Computed values

Crystal  Space group  Case  Method  Remark  Result  measured
HgMnS2  Cm  -  PBEsol  -  mean distance between the mercury site and the 4 closest atoms 2.529 angstrom  -
rhombohedral Si2 Sn3  R3m  -  MACE-MPA-0 (machine-learned potential)  -  heat of formation 0.14 eV/atom  -
orthorhombic As2 La1 Li1 V1  Pmmm  -  PBEsol  without LO-TO splitting  top zone-centre optical mode 478 1/cm  -
orthorhombic Ca1 Ni2 O6 Sn1  Amm2  -  PBE+U  -  largest local spin magnetic moment μ_spin 1.440 μB  -
niobium iron antimonide half-Heusler  -  [001]–[110] shear strain: +6.75%  PET-OMat-S (machine-learned potential)  without LO-TO splitting  top zone-centre optical mode 285 1/cm  -
germanium selenide  -  2D sheet, ε_biax = -3% in plane  r²SCAN  doubtful: the k-points may have missed a band edge, or a crossing of bands  E_vac − E_VBM 3.76 eV  -
tetragonal Al1 Ba2 O6 Sb1  P4/mmm  -  HSEsol  -  calculated direct gap Eg,dir 2.268 eV  -
cubic potassium hexachlorostannate  -  +1.5% equibiaxial strain in (001)  PBE  without LO-TO splitting  top zone-centre optical mode 295 1/cm  unstrained K2SnCl6 (Fm-3m): highest zone-centre phonon 322 cm⁻¹ (powder, Raman spectroscopy)